Calculated properties

Q: What does PBE give for GdMnO3 [R-3c, No. 167] (remark: not the ground state)?
A: The average volume per atom is 11.6 A^3/atom.
In the lab, GdMnO3 (Pnma) shows a volume of 11.59 Å³/atom (diffraction).

Q: What does PBE0@PBE give for Ge2SeTe [R-3m, No. 166]?
A: The calculated Eg (direct) is 0.848 eV.